{"formula": "orthorhombic B3N2P", "sg": "Imm2", "xc": "PBE+D3", "theoretical minimum direct band gap [eV]": 0.820}
{"formula": "delta′-NbN", "sg": "P63/mmc", "case": "started as NiAs type", "xc": "r2SCAN meta-GGA", "average volume per atom [Å³/atom]": 10.8, "experimental value": "volume 10.55 Å³/atom (diffraction)"}
{"formula": "trigonal ordered In0.5Ga0.5As", "sg": "P3m1", "case": "-1.6% biaxial strain in the (0001) plane", "xc": "GFN1-xTB (tight binding)", "elastic strain energy [meV/atom]": 4.289, "average in-plane stress (σxx + σyy)/2 (tensile > 0) [GPa]": -1.734}
{"formula": "tetragonal tin lead sulfide (SnPb2S3)", "sg": "I4/mmm", "case": "-0.75% uniaxial strain along [001]", "xc": "DFT-LDA", "elastic strain energy [meV/atom]": 0.672, "axial stress under uniaxial loading (tensile positive) [GPa]": -1.237}
{"formula": "trigonal ordered SnPtS3.5Se0.5", "sg": "P3m1", "case": "-2.25% biaxial strain in the (0001) plane", "xc": "GLLB-SC", "theoretical bandgap energy [eV]": 1.09}
{"formula": "ordered InTe0.5Se0.5", "case": "sheet, +2% uniaxial strain in its plane, at right angles to a shortest lattice vector", "xc": "r2SCAN meta-GGA", "remark": "doubtful", "E_vac − E_CBM [eV]": 4.17}
{"formula": "tetragonal ordered MgS0.4Se0.4Te0.2", "sg": "I-4m2", "xc": "optB88-vdW", "elastic tensor component C13 [GPa]": 39.64, "elastic tensor component C33 [GPa]": 50.59, "elastic tensor component C44 [GPa]": 21.64, "polycrystalline Poisson's ratio ν (Hill average)": 0.347, "longitudinal wave speed cL in a polycrystal [km/s]": 4.763, "aggregate shear-wave velocity VS [km/s]": 2.306}
{"formula": "orthorhombic lead bismuth vanadium oxide (Pb2BiVO6)", "sg": "Amm2", "xc": "SevenNet-0 (machine-learned potential)", "Voigt–Reuss–Hill shear modulus [GPa]": 9.17, "aggregate Young's modulus Y (VRH) [GPa]": 24.96, "polycrystalline Poisson's ratio ν (Hill average)": 0.361, "longitudinal wave speed cL in a polycrystal [km/s]": 2.435, "aggregate shear-wave velocity VS [km/s]": 1.137, "ΘD (elastic) [K]": 145.3}
{"formula": "rhombohedral ordered In0.4Ga0.2Al0.4N", "sg": "R3m", "xc": "DFT (PBEsol)", "unit cell dimension a [angstrom]": 3.277, "unit-cell edge length c [angstrom]": 40.59, "ρ [g cm⁻³]": 5.587, "nearest-neighbor distance averaged over all atoms [angstrom]": 1.944, "smallest first-neighbour distance of aluminum [angstrom]": 1.863, "longest Al bond length in the first coordination shell [angstrom]": 1.972}
{"formula": "orthorhombic ordered Hf0.5Ti0.5GeSi", "sg": "F222", "case": "-1% uniaxial strain along [100]", "xc": "DFT (PBEsol)", "longest Ge bond length in the first coordination shell [angstrom]": 2.899, "mean strain normal to the load axis [%]": 0.188}
{"formula": "rhombohedral ordered Cd0.5Hg0.5S0.5Se0.5", "sg": "R3m", "xc": "optB88-vdW", "remark": "without LO-TO splitting", "highest Γ-point phonon frequency [cm-1]": 255}
{"formula": "MnFeCo6", "sg": "P4/mmm", "xc": "MEAM (force field)", "bulk modulus B [GPa]": 200}
{"formula": "rhombohedral ordered Cd0.5Hg0.5S", "sg": "R3m", "xc": "DFT (PBEsol)", "lowest ω_opt(Γ) (< 0 if imaginary) [cm-1]": 31.09}
{"formula": "tetragonal hafnium niobium nitride (HfNb2N3)", "sg": "I4/mmm", "xc": "r2SCAN meta-GGA", "average volume per atom [Å³/atom]": 11.1}
{"formula": "monoclinic silver indium chloride (AgInCl4)", "sg": "C2/m", "xc": "PET-OMAD-S+D3(BJ) (machine-learned potential)", "average volume per atom [Å³/atom]": 23.3}
{"formula": "C15 Be2Ta", "case": "at 3 GPa", "xc": "PET-OMAD-S (machine-learned potential)", "remark": "without LO-TO splitting", "highest Γ-point phonon frequency [cm-1]": 630}